crystal & space group & case & functional & volume per atom [Å3/atom] & observed \\
\hline
titania (TiO$_2$) & #194 & - & rigid-ion Morse (force field) & 23.3 & TiO2 (P42/mnm): volume = 10.39 Å³/atom (300 K, diffraction) \\
M'-YTaO4 & P2/c & -1% uniaxial strain along [010] & GGA-PBE & 12.5 & unstrained YTaO4 (P2/c): volume = 12.25 Å³/atom (diffraction) \\
LaY & R3m & - & r²SCAN & 35.2 & - \\
O3-sodium cobalt oxide & #166 & - & PET-MAD-S 1.6 (machine-learned potential) & 9.3 & - \\
LiNiO$_7$P$_2$ & #5 & - & SevenNet-0 (machine-learned potential) & 11.0 & - \\
Ge$_3$IrLa & #107 & biaxially strained by -1% in the (001) plane & GGA-PBEsol & 19.4 & - \\
La$_2$LuO$_6$Y & #156 & biaxially strained by -1% in the (0001) plane & GGA-PBEsol & 14.2 & - \\
I$_2$SSb$_2$Se & #31 & - & PBE+D3(BJ) & 29.8 & - \\
SiGe & R-3m & - & PET-OMat-S (machine-learned potential) & 22.0 & - \\
ZnV2O6 & C2 & at 10 GPa & r²SCAN & 10.1 & ZnV2O6 (C2) at ambient pressure: volume = 11.07 Å³/atom (diffraction) \\
face-centered cubic magnesium metal & - & - & RPBE & 23.9 & Mg (P63/mmc): volume = 23.79 Å³/atom (diffraction) \\
tetrataenite (FeNi) & - & uniaxial strain ∥ [001]: +1.6% & r2SCAN+rVV10 & 11.1 & unstrained FeNi (P4/mmm): volume = 11.49 Å³/atom (diffraction) \\
In$_3$Sn$_2$ & #69 & biaxially strained by +2.4% in the (001) plane & GGA-PBEsol & 26.2 & - \\
Mo$_3$S$_6$Te$_2$V & #6 & uniaxial strain ∥ [100]: +1.6% & rVV10 & 20.8 & - \\
InN$_2$Sc & #166 & uniaxial strain ∥ [0001]: +1.6% & GGA-PBEsol & 12.0 & - \\
SnSi6C7 & R3m & +1% biaxial strain in the (0001) plane & r²SCAN & 11.3 & - \\
51R-silicon carbide & - & biaxially strained by +3% in the (0001) plane & GGA-PBE & 11.1 & unstrained SiC (51-layer polytype, R3m): volume = 10.34 Å³/atom (diffraction) \\
Hg4SSeTe2 & P3m1 & +1.6% uniaxial strain along [0001] & Stillinger-Weber (force field) & 30.1 & - \\
L10 NiCu & P4/mmm & - & LDA & 10.5 & - \\
Mg3ZnO4 & C2/m & -1.2% biaxial strain in the (001) plane & PET-OMAD-S+D3(BJ) (machine-learned potential) & 9.1 & - \\
IrO$_6$Sr$_2$V & #87 & biaxially strained by +2% in the (110) plane & PET-OMAD-S+D3(BJ) (machine-learned potential) & 11.6 & - \\
HfSSe & #160 & uniaxial strain ∥ [1$\bar{1}$00]: -2.4% & r2SCAN+D3(BJ) & 23.2 & - \\
Co$_2$Fe$_3$ & #12 & biaxially strained by +1% in the (010) plane & EAM (force field) & 11.5 & - \\
geversite (platinum diantimonide) & - & biaxially strained by +1% in the (001) plane & PET-OMat-S (machine-learned potential) & 23.7 & unstrained PtSb2 (Pa-3): volume = 22.28 Å³/atom (diffraction) \\